delafossite AgAlO2 (R-3m, rhombohedral), ε_biax = -1.6% in the (0001) plane / GGA-PBEsol (remark: without LO-TO splitting) / highest phonon wavenumber at q = 0 (without LO–TO splitting) 707 1/cm [expt.: unstrained AgAlO2 (3-layer polytype, R-3m): highest zone-centre phonon 711 cm⁻¹ (powder, Raman)]
InAl2GaBAs5 (Cm), +1% biaxial strain in the (001) plane / MACE-MPA-0 (machine-learned potential) / cell volume per atom 22.8 Å³/atom
InY5 (P4/mmm, tetragonal) / optB88-vdW / electronic density of states near the Fermi level (within about 0.2 eV) 1.292 states/eV per atom
Cd2InO8Sc3 (R-3m, rhombohedral), ε_biax = -3.6% in the (0001) plane / r²SCAN / εzz (z normal to the (0001) plane) 2.971 %
Ca2MgO4Sr (Cmmm, orthorhombic) / MACE-MPA-0 (machine-learned potential) / formation energy per atom -2.86 eV per atom
La2MgO6Si (R-3, rhombohedral) / AM05 / computed VBM–CBM gap 3.88 eV
Al3AuNi4 (P4/mmm, tetragonal) / DFT-LDA / computed VBM–CBM gap 0.00 eV
NaHf2N3 (P-3m1), +1% biaxial strain in the (0001) plane / HSE (remark: without LO-TO splitting) / highest phonon wavenumber at q = 0 (without LO–TO splitting) 646 1/cm
Ag2AuCo (R3m, rhombohedral), in the PtAuAg2 lattice / PBEsol+DMFT / highest long-lived on-site d-electron moment in the paramagnetic (PM) phase 1.807 Bohr magnetons / maximum equal-time d-shell moment 1.938 Bohr magnetons
ordered Cs2AgTa0.5Nb0.5Se4 (F222, orthorhombic) / r²SCAN / average electron effective mass 3.07 m0
Pd4Ni (I4/mmm), +1% uniaxial strain along [110] / MACE-MPA-0 (machine-learned potential) / strain energy per atom 0.418 meV per atom / stress along the uniaxial loading direction (positive for tension) 0.927 GPa
MoCu4Al (Cmmm) / r²SCAN / bulk resistivity at room temperature 27.6 micro-ohm cm
Ge2BiInTe5 (Cm) / vdW-DF2 / hole effective mass mh* harmonically averaged over directions 0.312 m0
InNiSc2 (P4/mmm, tetragonal) / MS0 / formation energy per atom -0.53 eV per atom
ScSe (P63/mmc) / SevenNet-l3i5 (machine-learned potential) / frequency of the highest optical mode at Γ in the computed cell 219.6 1/cm
N2TeZr2 (P6_3/mmc, hexagonal), ε_biax = -1% in the (0001) plane / HSE / computed VBM–CBM gap 0.00 eV
CrCu2Pd (P4/mmm, tetragonal) / r²SCAN+rVV10 / computed VBM–CBM gap 0.00 eV
C2Hf3P (P-3m1, trigonal) / GGA-PBEsol / electronic density of states near the Fermi level (within about 0.2 eV) 0.199 states/eV per atom / Hill-averaged shear modulus GH 149.9 GPa / modulus of elasticity (Hill average) 362.6 GPa / elastic stiffness coefficient c11 394.8 GPa / elastic stiffness coefficient c12 104.9 GPa / elastic stiffness coefficient c13 123.7 GPa
Mg3Zn4O7 (R3m), +3% biaxial strain in the (0001) plane, other dimensions held / HSE / computed VBM–CBM gap 2.86 eV
In4GaAsBi4 (Imm2) / r²SCAN / formation energy per atom -0.10 eV per atom
Si-III, +3% [001] uniaxial strain / GGA-PBEsol / strain energy per atom 7.071 meV per atom / stress along the uniaxial loading direction (positive for tension) 4.444 GPa
AlIr2Mn (Fm-3m, cubic), in the MnCo2Al lattice / r²SCAN / average nearest-neighbor distance 2.451 angstrom / mean bond length between the Ir site and its 8 nearest neighbours 2.451 angstrom
AgBr2Cl4Fr2Sc (I4/mmm, tetragonal) / GGA-PBEsol (remark: without LO-TO splitting) / highest phonon wavenumber at q = 0 (without LO–TO splitting) 280 1/cm
ordered Cd0.25Zn0.75Se0.5Te0.5 (Cm, monoclinic) / Stillinger-Weber (force field) / softest optical mode frequency at q = 0 (negative if unstable) 71.05 1/cm
Ga2N5ScY2 (R3m, rhombohedral), in the ScIn2Ga2N5 lattice / HSE / computed minimum vertical band gap 2.844 eV
ordered Cd0.75Hg0.25S0.75Se0.25 (P3m1, trigonal) / GGA-PBEsol / Debye temperature from elastic constants 191.1 K
TiC (P-6m2) / GW (G0W0 from PBEsol) / computed VBM–CBM gap 0.00 eV
La2AlInO6 (P21/c) / r²SCAN0+SOC / computed minimum vertical band gap 7.192 eV
AuSnSr (P6_3/mmc, hexagonal), in the BaAuSn lattice / r²SCAN / average nearest-neighbor distance 3.046 angstrom / mean bond length between the Sr site and its 12 nearest neighbours 3.705 angstrom
Heusler MnCo2Si (Fm-3m), +1% biaxial strain in the (001) plane / HSE / magnetic moment 1.27 μ_B/atom [expt.: unstrained MnCo2Si (Heusler L2_1, Fm-3m): saturation moment per atom 1.25 μB (low temperature magnetometry)]
CaZn3Al (I4mm), on the lattice of SrZn3Al / r²SCAN / ρ × λ parallel to the c axis 10.95 10⁻¹⁶ Ω m²
BaGeO3 (R-3, rhombohedral), ε_biax = +0.5% in the (11-20) plane / r²SCAN+D3(BJ) / computed minimum vertical band gap 4.304 eV